Computed values

TiSn2S3Se3 in P3m1, trigonal / rVV10 / formation energy per atom -0.65 eV/atom
calcium orthostannate in Pbam, orthorhombic, at 12 GPa / PET-OMat-S+D3(BJ) (machine-learned potential) / cell volume per atom 12.1 Å^3/atom [experiment: Ca2SnO4 (Pbam) at ambient pressure: volume = 13.02 Å³/atom (diffraction)]
KBaI3 in Cmcm / DFT-LDA / hole eff. mass (directional harmonic avg.) 1.163 m0
Ca3LaY3O9 in R3, rhombohedral / DFT (PBEsol) / B0 112 GPa
RbKO in F-43m, cubic / DFT (PBEsol) / Hill-averaged shear modulus GH 10.12 GPa / E_Hill 27.17 GPa / elastic stiffness coefficient c11 64.07 GPa / elastic stiffness coefficient c12 11.16 GPa / elastic stiffness coefficient c44 4.61 GPa
ordered SrSe0.25Te0.75 in Cmmm, orthorhombic / r2SCAN+SOC / hole eff. mass (directional harmonic avg.) 0.393 m0
CoRh3Si8 in P422, tetragonal / DFT (PBEsol) / B0 193 GPa
La2Rh3Ge in R-3m, rhombohedral, on the lattice of Y2Rh3Ge / DFT (PBEsol) / D(E) averaged from about 0.2 eV below to about 0.2 eV above EF 0.495 states/eV per atom / Drude plasma energy ħω_p averaged over directions 4.496 eV / ab-plane unscreened plasma frequency 3.948 eV / ωp ∥ c 5.430 eV / ⟨ρλ⟩ (orientational average) 13.18 10⁻¹⁶ Ω m² / basal-plane resistivity scaling figure of merit (ρ0λ) 16.14 10⁻¹⁶ Ω m²